First-principles data

- Ir2KO4 (space group P2_1/m): DFT (r2SCAN) volume 14.9 Å³ per atom
- Mo3Sb (space group Pm-3n): r2SCAN+rVV10 volume 16.4 Å³ per atom
- AcTe3 (space group Cmcm): r2SCAN+rVV10 volume 34.3 Å³ per atom
- B3BeC2Tm2 (space group Pmc2_1): DFT (PBEsol) volume 10.4 Å³ per atom
- MoRe3 (space group P6_3/mmc): DFT (r2SCAN) volume 15.0 Å³ per atom
- Cd2HgPoTe2 (space group P3m1): r2SCAN+rVV10 volume 35.6 Å³ per atom
- GeLi3Rh3Sn2TiZr2 (space group P4/nmm): r2SCAN+rVV10 volume 16.1 Å³ per atom
- GeSi5 (space group I-4m2): r2SCAN+rVV10 volume 20.4 Å³ per atom
- As23B23BeTe (space group P3m1): r2SCAN+rVV10 volume 13.9 Å³ per atom
- B2C2Zr3 (space group R-3m): DFT (PBEsol) volume 11.6 Å³ per atom
- Mg8Mn2Ni3O13 (space group P1): r2SCAN+U volume 9.5 Å³ per atom
- Bi2S4Sn (space group Pnma): DFT (r2SCAN) volume 25.0 Å³ per atom
- W23Si44Bi8As2 (space group Pmmm): DFT (r2SCAN) volume 15.7 Å³ per atom
- Hf6CN3 (space group Pm): DFT (r2SCAN) volume 14.1 Å³ per atom
- PdSeSi (space group Pca2_1): r2SCAN+rVV10 volume 17.7 Å³ per atom
- Mg2Nb2O7 (space group C2/m): hybrid DFT (HSE06) volume 12.4 Å³ per atom
- dicalcium nitride (Ca2N) (space group R-3m): DFT (r2SCAN) volume 23.9 Å³ per atom [expt.: volume 24.02 Å³/atom (298 K, diffraction)]
- K2Ba2TeO6 (space group C2/c): r2SCAN0 volume 17.0 Å³ per atom
- Al5BO5 (space group R3): DFT (r2SCAN) volume 12.6 Å³ per atom
- KSc2Te4 (space group P2/m): DFT (r2SCAN) volume 35.7 Å³ per atom
- NaZn13 (space group Fm-3c): DFT (r2SCAN) volume 15.7 Å³ per atom [expt.: volume 16.55 Å³/atom (diffraction)]
- GaIn3N24Pa12 (space group Cm): DFT (r2SCAN) volume 14.4 Å³ per atom
- TaIr (space group Pmma): DFT (r2SCAN) volume 15.8 Å³ per atom [expt.: volume 15.47 Å³/atom (diffraction)]
- Bi2O7TiZr (space group P1): r2SCANh volume 13.9 Å³ per atom
- Cs2Ge3Hf3O16RbSb (space group Cc): r2SCANh volume 20.9 Å³ per atom
- C5Hf3Ta2 (space group Immm): DFT (r2SCAN) volume 11.9 Å³ per atom
- Ge2O5Sr (space group Pnma): DFT (r2SCAN) volume 14.7 Å³ per atom
- Al2N4SiZn (space group Pmn2_1): DFT (r2SCAN) volume 10.3 Å³ per atom
- zincblende ruthenium carbide: DFT (PBEsol) volume 11.4 Å³ per atom
- C10MgSi10 (space group P3m1): hybrid DFT (HSE06) volume 10.7 Å³ per atom
- GaIn6 (space group Pbcm): DFT (r2SCAN) volume 25.8 Å³ per atom
- BiSb2Te4 (space group R-3m): vdW-DF-cx volume 31.5 Å³ per atom